Calculations on rhombohedral ordered In0.6Al0.4As [#160] with vdW-DF3-opt1 yield a volume of 26.2 Å³/atom.
Calculations on tetragonal VAu4 [#139] (+1.5% biaxial strain in the (001) plane) with r2SCAN-L yield a volume of 17.2 Å³/atom.
With DFT-LDA, we obtain for tetragonal ordered Al0.5Ga0.5P [#115] (2 + 2 superlattice) a volume of 20.1 Å³/atom.
Calculations on tetragonal KTlH2I4 [#97] with vdW-DF2 yield a volume of 37.3 Å³/atom.
With AM05, we obtain for rhombohedral Lu2In2GaN5 [#166] a volume of 12.2 Å³/atom.
Calculations on rhombohedral MgCN2 (magnesium cyanamide) [#166] with r2SCAN+rVV10 yield a volume of 7.2 Å³/atom.
Calculations on MgSn4Se5 [C2/m] with DFT (PBEsol) yield a volume of 25.4 Å³/atom.
In the lab, unstrained YAlO3 (P63/mmc) shows a volume of 12.34 Å³/atom (diffraction). With PET-MAD-S 1.6 (machine-learned potential), we obtain for orthorhombic YAlO3 (yttrium orthoaluminate) [#74] (-2% uniaxial strain along [100]) a volume of 10.0 Å³/atom.